Computed values

Al5GaP2As3Sb (Cm, No. 8) by PET-MAD-S 1.6 (machine-learned potential) -> bulk modulus 68 GPa
Sn2GeSi (P3m1) by GFN1-xTB (tight binding) -> bulk modulus 57 GPa
Al2AsSb (Pmn21) by PET-OMAD-S+D3(BJ) (machine-learned potential) -> bulk modulus 62 GPa
SrMgO4 (P21/c) by MACE-MPA-0 (machine-learned potential) -> bulk modulus 100 GPa
Ba3SrBi2 (Immm, No. 71) by PET-OMAD-S (machine-learned potential) -> bulk modulus 23 GPa
ZrTiRe4 (P6_3mc, No. 186) by PBEsol -> bulk modulus 273 GPa
Ti2PtNiSi2 (Pmn21) by PET-OMat-S (machine-learned potential) -> bulk modulus 176 GPa
SnGe3Te4 (Pm-3m) by PBEsol -> bulk modulus 54 GPa; vs measured: SnGe3Te4 (alloy, R3m): bulk modulus 34 GPa (resonant ultrasound spectroscopy at room temperature)